Calculations on a neutral Se vacancy (next to 2 Mo and 1 W) in WMoSe4 [Pmma] (24-atom cell) with rVV10 yield a mean outward shift of the defect site's first shell of neighbours of -0.061 Å and a largest shift of a host atom of 0.075 Å.

Calculations on a nanosheet of GeTiO3 with DFT (PBEsol) yield an ionization energy of 5.70 eV.

Calculations on a neutral tin vacancy in rock-salt SnTe [#225] (32-site supercell, μ_Sn at the Sn-rich limit) with MACE-MPA-0 (machine-learned potential) yield a formation energy of 0.64 eV.

With PET-OMat-S (machine-learned potential), we obtain for a neutral Ru vacancy (site 2 of 2) in WMoRu6 [P-6m2] (24-atom cell, from the pure elements) a formation energy of 2.55 eV.

As measured, PrOCl (P4/nmm) has a volume of 18.63 Å³/atom (diffraction). With SevenNet-0 (machine-learned potential), we obtain for PrOCl [#129] a volume of 19.4 Å³/atom.

With LAK, we obtain for Mg2CdPI2Cl [P4/mmm] a calculated band gap of 0.00 eV.

Experimentally, bulk Al2Cu (Al2Cu type, I4/mcm) has a band gap of 0 eV (a metal, no gap). With MS2, we obtain for Al2Cu(110) surface [#47] (6.5 Å slab) a calculated band gap of 0.00 eV.

Calculations on a nanosheet of 1T-SnSSe (layer number N = 1) with PBE+D3(BJ) (remark: doubtful) yield an ionization energy of 6.30 eV.

Calculations on the (11-20) surface of CoAl [R-3m] (5.4 Å film) with DFT (PBEsol) yield a net magnetic moment of 0.39 μB/atom.

Experimentally, TaN (phase not stated) has a work function of 4.3 eV (film, approximate, gate metal). With DFT (r2SCAN), we obtain for ε-TaN(10-10) surface [#189] (6.0 Å slab) a work function of 3.53 eV.

With DFT (PBEsol), we obtain for tin substituting for gallium (site 3 of 4) in Ga4PbSi [#160] (dopant: Sn, 25%) a density of states within about 0.4 eV of the Fermi level of 0.462 states/eV per atom.

When AlAs (zincblende, F-43m) is measured, the electron affinity is 3.5 eV (298 K). Calculations on wurtzite AlAs(11-20) surface (8.1 Å slab) with MS2 yield an electron affinity of 3.78 eV.

Calculations on ZrP2(010) surface [#62] (7.0 Å slab) with DFT (LDA) yield a work function of 4.67 eV.

Calculations on a nanosheet of MoSTe [#164] (layer number N = 1) with HSE06@PBE (remark: doubtful) yield an ionization energy of 4.64 eV.

With DFT (r2SCAN), we obtain for rock-salt InN(110) surface [#225] (11.5 Å slab) a surface energy of 1.83 J/m2.

Calculations on neutral antisite sulfur on the molybdenum sublattice (site 1 of 2) in NbMo2S3Se3 [#156] (36 atoms per supercell) with DFT (LDA) (remark: doubtful) yield a density of states within about 0.4 eV of the Fermi level of 0.390 states/eV per atom.

Calculations on MgZnGe2O6 [#15] with DFT (PBEsol) yield a formation energy of -1.92 eV/atom.

Calculations on C15 TiCo2 with WC yield a density of states within about 0.4 eV of the Fermi level of 1.372 states/eV per atom.

Calculations on the (100) surface of WMo2Ni2 [C2/m] (11.9 Å film) with DFT (PBE) yield a density of states within about 0.2 eV of the Fermi level of 0.899 states/eV per atom.

With DFT (PBEsol), we obtain for CdHgSTe(11-20) surface [#156] (6.5 Å slab) a mean distance to the nearest neighbour of 2.562 Å, a distance between the film's outermost nuclei of 5.044 Å and a shortest distance between two atoms of 2.458 Å.

With DFT (PBE), we obtain for a nanosheet of Hf4PtS8TeSe a highest zone-centre vibration of the computed cell of 326.4 cm⁻¹.

With HSE06@PBE, we obtain for oxygen substituting for fluorine in tetragonal MgF2 (6.25% O-doped, under -2.4% (001) epitaxial strain) a calculated gap between filled and empty levels of 4.294 eV, a net spin moment of the cell of 1 μB and a largest spin moment on one atom of 0.508 μB.

Calculations on the (100) surface of SrCaH4 [Pmn21] (3.7 Å film) with DFT (PBE) yield a distance between the film's outermost nuclei of 2.557 Å and a shortest distance between two atoms of 2.231 Å.

Calculations on boron substituting for silicon in quartz (SiO2) [#154] (1/9 substitution) with PBE+D3(BJ) (remark: doubtful: it includes the strain energy of another functional's geometry) yield a substitution energy of 4.16 eV.

Calculations on a neutral N interstitial in B2 TiRu [Pm-3m] (32-atom cell, Ti-rich) with DFT (r2SCAN) (remark: doubtful: it includes the strain energy of another functional's geometry) yield a formation energy of -0.22 eV.

With DFT (LDA), we obtain for a neutral Cd vacancy in CdZnS2 [R3m] (28-atom cell) (remark: doubtful: the moment doesn't fit the electron count, so bands are partly filled on this k-mesh) a net spin moment of the cell of 0.675 μB and a largest spin moment on one atom of 0.107 μB.

As measured, SnSe (Pnma) has a = 11.48 Å (orthorhombic Pnma, Pnma setting, powder X-ray diffraction, on the paper's own axes). Calculations on alpha-SnSe [Pnma] with rev-vdW-DF2 yield a lattice constant a of 11.71 Å, a lattice constant b of 4.208 Å and a lattice constant c of 4.439 Å.

With DFT (PBE), we obtain for Pb4SSeTe2 [#69] a lattice constant a of 8.933 Å, a lattice constant b of 12.74 Å and a lattice constant c of 17.97 Å.

With DFT (PBEsol), we obtain for TiNbP2(100) surface [#44] (6.6 Å slab) a work function of 4.65 eV.

Calculations on S substituting for N in MoN [P63/mmc] (1 in 16) with DFT (r2SCAN) yield a density of states within about 0.4 eV of the Fermi level of 0.428 states/eV per atom.

Calculations on Mg2TiGeO6 [#146] with DFT (PBEsol) yield a density of 4.427 g/cm³, a mean distance to the nearest neighbour of 1.931 Å, a lattice constant a of 5.051 Å, a lattice constant c of 13.50 Å, a mean distance from Ge to its 6 nearest neighbours of 1.919 Å and a mean distance from Ti to its 6 nearest neighbours of 1.981 Å.

With DFT (PBE), we obtain for AuAg3 [#12] (remark: doubtful: it includes the strain energy of another functional's geometry) a formation energy of 0.03 eV/atom.